Simulation summary

BiSI (bismuth sulfoiodide) (space group Pnma) by r2SCAN+rVV10 => formation energy -0.48 eV/atom [observed: formation enthalpy -121.7 kJ/mol, or -0.4204 eV/atom (powder, 298 K, EMF of concentration cells)]
Nb$_{2}$BeBP (space group P-6m2) by r2SCAN => magnetic moment 0.00 μB/atom
YNiC$_{2}$ (space group Amm2) by r2SCAN+rVV10 => magnetic moment 0.00 μB/atom
Ca3C3O (space group P4/mmm) by r2SCAN => formation energy -1.04 eV/atom
RbRh$_{2}$P$_{2}$ (space group P4/mmm) by r2SCAN+rVV10 => volume 19.9 Å³/atom
Lu$_{2}$O$_{2}$S (lutetium oxysulfide) (space group P-3m1) by HSE06 => calculated least direct gap 4.20 eV, density 8.87 g/cm³ [observed: band gap 4.48 eV (powder, diffuse reflectance), density 9.02 g/cm³ (hexagonal)]
La$_{3}$PH$_{4}$S (space group I4mm) by r2SCAN => magnetic moment 0.00 μB/atom
Rb$_{2}$Mo$_{2}$O$_{7}$ (rubidium dimolybdate) (space group P2$_{1}$/c) by r2SCAN+rVV10 => formation energy -2.27 eV/atom
Bi$_{13}$O$_{20}$ (space group R3) by r2SCAN+rVV10 => static dielectric constant 38.6
InTe (indium monotelluride) (space group F-43m) by r2SCAN+rVV10 => formation energy -0.10 eV/atom [observed: InTe (I4/mcm): formation enthalpy -17.2 kcal/mol (298 K)]
Th$_{2}$Co$_{2}$Sn (space group Immm) by r2SCAN => density 10.60 g/cm³, energy above competing phases 33 meV/atom, cohesive energy 5.24 eV/atom, states at Fermi level 0.64 per eV per atom
K$_{3}$Pd$_{3}$H$_{7}$ (space group Pmmm) by r2SCAN+rVV10 => formation energy -0.26 eV/atom
Ag$_{2}$AlBS$_{4}$ (space group P222$_{1}$) by r2SCAN => magnetic moment 0.00 μB/atom
Sr4SnS5 (space group I4/m) by r2SCAN+rVV10 => volume 26.7 Å³/atom
Y$_{6}$WO$_{12}$ (space group R-3) by HSE06 => calculated least direct gap 4.63 eV
KAg$_{2}$SbS$_{4}$ (space group I-42m) by r2SCAN => density 4.13 g/cm³, energy above competing phases -1 meV/atom, cohesive energy 3.11 eV/atom
Zr$_{3}$Pb (space group I4/mmm) by a learned potential, on a structure that the potential relaxed and DFT didn't => volume by a learned potential, on a structure that it relaxed and DFT didn't 22.54 Å³ per atom, formation energy by a learned potential, on a structure that it relaxed and DFT didn't -0.217 eV per atom, energy above rivals by a learned potential, on a structure that it relaxed and DFT didn't 40 meV per atom
SrNi$_{2}$Si$_{2}$ (space group I4/mmm) by PBE => volume 16.8 Å³/atom
SrYS2 (space group P4/nmm) by PBE => formation energy -2.04 eV/atom
zincblende zinc sulphide (space group F-43m) by r2SCAN => density 4.13 g/cm³, energy above competing phases -599 meV/atom, cohesive energy 3.19 eV/atom [observed: density 4.1 g/cm³ (sphalerite), cohesive energy 3.17 eV per atom (β, 298 K)]
stannite-type copper zinc germanium sulfide by self-consistent phonons (a learned potential corrected by r2SCAN, on DFT's structure as the potential relaxed it when warm) => vibrational free energy at 300 K by SCPH in a potential corrected to r2SCAN -7.4 meV per atom, volume at 300 K by SCPH in a potential corrected to r2SCAN 18.72 Å³ per atom, anharmonicity σ at 300 K by SCPH in a potential corrected to r2SCAN 0.27, anharmonicity σ, without zero-point motion, at 300 K by SCPH in a potential corrected to r2SCAN 0.26
RhPS (space group R3) by r2SCAN => formation energy -0.86 eV/atom
rocksalt cesium fluoride by r2SCAN => density 4.64 g/cm³, energy above competing phases -352 meV/atom, cohesive energy 3.64 eV/atom [observed: density 4.65 g/cm³, cohesive energy 688 kJ/mol (atomization energy of the solid, per formula unit)]
CsTl$_{3}$I$_{4}$ (space group R-3m) by r2SCAN => volume 47.2 Å³/atom
ThIr$_{3}$ (space group Pm-3m) by r2SCAN => resistivity at 300 K of a square wire 8 nm wide in r2SCAN 17.2 μΩ cm
Sc₄NaSe₅ (space group #71) by r2SCAN+rVV10 => share of sunlight that a flat surface absorbs 56 %, plasmonic quality −ε1/ε2 at 633 nm 0.00, reflectance at 633 nm 21 %, transmittance of daylight through a film 200 nm thick 10 %, contrast of the reflectance between polarisations at 633 nm 22 points
Na$_{2}$TlAs$_{5}$S$_{9}$ (space group P1) by DD-r2SCANH with spin-orbit coupling => calculated band gap 2.56 eV
BiCl3 (space group R-3c) by r2SCAN+D4 => electron effective mass 0.57 m_e
Sb$_{2}$SiS$_{2}$F$_{6}$ (space group C2) by an independent-particle absorption spectrum (r2SCAN+rVV10, shifted to HSE06's gap) => birefringence at 589 nm 0.108, refractive index at 589 nm 2.05, calculated height of the onset of absorption above the band gap 0.34 eV
BeB$_{2}$S$_{4}$ (space group Pna2$_{1}$) by r2SCAN, of the electrons alone => refractive index 2.453, birefringence 0.070
BaTl$_{2}$ (space group P6$_{3}$/mmc) by r2SCAN+rVV10 => calculated band gap 0.00 eV
CaGaBr$_{3}$ (space group R3c) by optB86b-vdW => formation energy -1.47 eV/atom